Calculated properties

bismuth scandium selenide (BiSc6Se4) (#63) by r²SCAN+rVV10 => shear modulus 35 GPa, Young's modulus 91 GPa
iron gallium carbide (Fe6Ga2C) (#123) by r2SCAN meta-GGA => density 7.72 g/cm³, energy above competing phases 105 meV/atom, cohesive energy 4.59 eV/atom, states at Fermi level 0.50 per eV per atom
cesium copper niobium telluride (CsCu2NbTe4) (#33) by r²SCAN+rVV10 => volume 31.7 Å³/atom
rock-salt GdTe by r2SCAN meta-GGA => net moment 0.00 μB/atom
platinum hafnium sulfide (Pt31HfS32) (#44) by r2SCAN meta-GGA => bulk modulus 134 GPa
MoRh16Pt7 (Cm), (11-2) surface by r2SCAN meta-GGA => surface energy 2.47 J/m2
chalcopyrite CdSiP2 by r2SCAN meta-GGA => volume 21.2 Å³/atom
B2 AlCo(110) surface, slab: large by r2SCAN meta-GGA => adsorption energy of C by r2SCAN 2.00 eV, adsorption energy of O by r2SCAN -0.87 eV, adsorption energy of C less that of O by r2SCAN 2.866 eV
Mg2HgCdSe4 (I-42m) by r2SCAN meta-GGA => net moment 0.00 μB/atom
ordered InAs0.875P0.125 (#216), C_i by r²SCAN+rVV10 => binding energy of one added C atom -4.22 eV, volume that one added C atom takes up 20.3 Å³, change of the cell's net moment with one C atom added 1.93 μB
intermetallic SrAcIn4Bi4 (#164) by r²SCAN+rVV10 => computed band gap 0.00 eV
NaTbP2S6 (P-1) by r2SCAN meta-GGA => bulk modulus 29 GPa
CdTc2O8 (P-3m1) by rev-vdW-DF2 => density 3.85 g/cm³, energy above competing phases -111 meV/atom
2H-WSe2 by r²SCAN+D4 => volume 20.8 Å³/atom; vs expt.: volume 20.26 Å³/atom (diffraction)
Nb3SeI3Br4(0001) surface (#156) by band alignment in G0W0 (on r²SCAN's bands) (remark: from the mean of two unlike faces) => ionisation energy by G0W0 6.10 eV, electron affinity by G0W0 at the most stable face 4.67 eV
Y2Bi2As2Se3 (P-3m1) by r²SCAN+D4 => volume 27.4 Å³/atom